Computed values

In experiments on BaTeO3 (P21/m), the volume is 18.76 Å³/atom (diffraction). At the DFT-r2SCAN level, BaTeO3 (barium tellurite) (Pnma, orthorhombic) shows an atomic volume of 19.4 Å³ per atom.
At the r²SCAN+rVV10 level, Cs2NaSbS4 (C2) shows an atomic volume of 34.0 Å³ per atom.
According to r²SCAN+rVV10, BaMgSbAs (Imm2, orthorhombic) has an atomic volume of 29.2 Å³ per atom.
According to DFT-r2SCAN, Mg5TlGa2 (I4/mcm) has an atomic volume of 21.3 Å³ per atom.
According to DFT-r2SCAN, CdZnV4O12 (P-1) has an atomic volume of 11.5 Å³ per atom.
At the r²SCAN+rVV10 level, Hf2Ir2GeSe (P-4m2, tetragonal) shows an atomic volume of 18.9 Å³ per atom.
At the DFT-PBEsol level, VCrB4 (R3m, rhombohedral) shows an atomic volume of 7.9 Å³ per atom.
According to DFT-r2SCAN, Tb3Te4Br (Pnma, orthorhombic) has an atomic volume of 31.9 Å³ per atom.
According to DFT-PBEsol, Nb2ReAl (Fm-3m, cubic) has an atomic volume of 16.1 Å³ per atom.
At the DFT-r2SCAN level, Hf4In5Al (P4/m, tetragonal) shows an atomic volume of 21.0 Å³ per atom.
At the r²SCAN+rVV10 level, PbV2Cl6 (R3, rhombohedral) shows an atomic volume of 24.4 Å³ per atom.
At the r²SCAN+rVV10 level, KHgBi (R3m, rhombohedral) shows an atomic volume of 37.6 Å³ per atom.